DFT results

Crystal & Symmetry & Functional & Result & measured \\
\hline
tetragonal GeO₄Zr & No. 119 & PET-OMAD-S (machine-learned potential) & bulk elastic modulus 178 GPa & GeO4Zr (I41/a): bulk modulus = 238 GPa (high-pressure angle-dispersive powder X-ray diffraction) \\
InGaTe2 & P4/mmm & PW91 & density of states N(E) averaged over approximately EF ± 0.2 eV 0.474 states/eV per atom & - \\